First-principles data

When hcp Gd (P63/mmc) is calculated with rev-vdW-DF2, the lattice constant a is 3.578 Å and the lattice constant c is 5.706 Å. Measurements on Gd (P63/mmc) find a = 3.62, c = 5.75 Å (hcp, 298 K).

We ran LAK on RuB2-type OsB2 and found that its lattice constant a is 2.888 Å, its lattice constant b is 4.694 Å and its lattice constant c is 4.098 Å. Measurements on it find a = 2.872, b = 4.684, c = 4.076 Å (diffraction, on the paper's own axes).